Computed values

MgTa2O6 [Amm2, #38]
functional: HISS
calculated band gap: 6.4 eV
lab value: MgTa2O6 (P42/mnm): optical gap 4.28 eV (at an unstated temperature, from the absorption edge in transmission, on a single crystal)

Pb5S4Se [C2/m], on the lattice of Ca5S4Se
functional: HSE06 hybrid DFT
calculated band gap: 0.2 eV

GaAuBi2 [R3m, #160], at 1.5 GPa
functional: HSE06 hybrid DFT
calculated band gap: 0.0 eV

Cd2ZnO3 [Cc]
functional: GW (G₀W₀@HSE06)
calculated band gap: 1.3 eV

Mg8SeSTe6 [Pm, #6]
functional: DFT-LDA
calculated band gap: 2.4 eV

InGaAlAs3 [C222_1, #20]
functional: DSH
calculated band gap: 1.6 eV

K3CdH5 [I4/mcm, #140]
functional: HISS
calculated band gap: 5.0 eV

half-Heusler YNiSb
functional: HISS
calculated band gap: 0.5 eV

MgSnSe2 [R-3m, #166]
functional: HSE06 hybrid DFT
calculated band gap: 0.7 eV

PtCoSi [F-43m], on the lattice of PtPdSi
functional: HSEsol
calculated band gap: 0.0 eV

MoV2S6 [R-3, #148], +2.4% uniaxial strain along [11-20], other dimensions held
functional: HSE06 hybrid DFT
calculated band gap: 0.0 eV

GeS2 [I-42d, #122]
functional: HSE06 hybrid DFT
calculated band gap: 3.7 eV
lab value: GeS2 (phase not stated): band gap 3.4 eV